Calculated properties

r2SCAN gives magnesium wolframate (MgWO4) (F-43m) a mean atomic volume of 26.1 Å³/atom. In the lab, MgWO4 (P2/c) shows a volume of 10.98 Å³/atom (diffraction).
r2SCAN gives Cs3NbO6 (C2) a calculated Eg (direct) of 3.60 eV.
PBE gives lithium manganese dioxide (LiMnO2) (R-3m) a maximum local magnetic moment of 1.72 μB, a μ_0M_s of 0.00 T and a modulus of the electron spin polarization P(EF) of 0.0 %. Measurements on LiMnO2 (Pmmn) find an ordered moment of 3.69 μB (for Mn, 11 K, neutron powder diffraction).
r2SCAN+rVV10 gives GeLi2S4Zn (Pc) a mean atomic volume of 19.8 Å³/atom. Experiment gives GeLi2S4Zn (Pc) a volume of 19.84 Å³/atom (296 K, diffraction).
r2SCAN gives Sm7Ag33In8 intermetallic (F-43m) (remark: 4f moments left out) a net magnetic moment μ of 0.00 μ_B/atom.
r2SCAN predicts that AlAs3MgRbRu4 (I4/mmm) has a net magnetic moment μ of 0.00 μ_B/atom.
r2SCAN+U predicts that nickel manganese oxide (Ni2Mn3O8) (C2/m) has a calculated Eg (direct) of 2.03 eV.
PBE predicts that dilithium tungstate (Li2WO4) (I-4) has a calculated bandgap of 4.83 eV. In the lab, Li2WO4 (R-3) shows an optical gap of 3.5 eV (indirect-transition Tauc fit, Kubelka-Munk Tauc plot).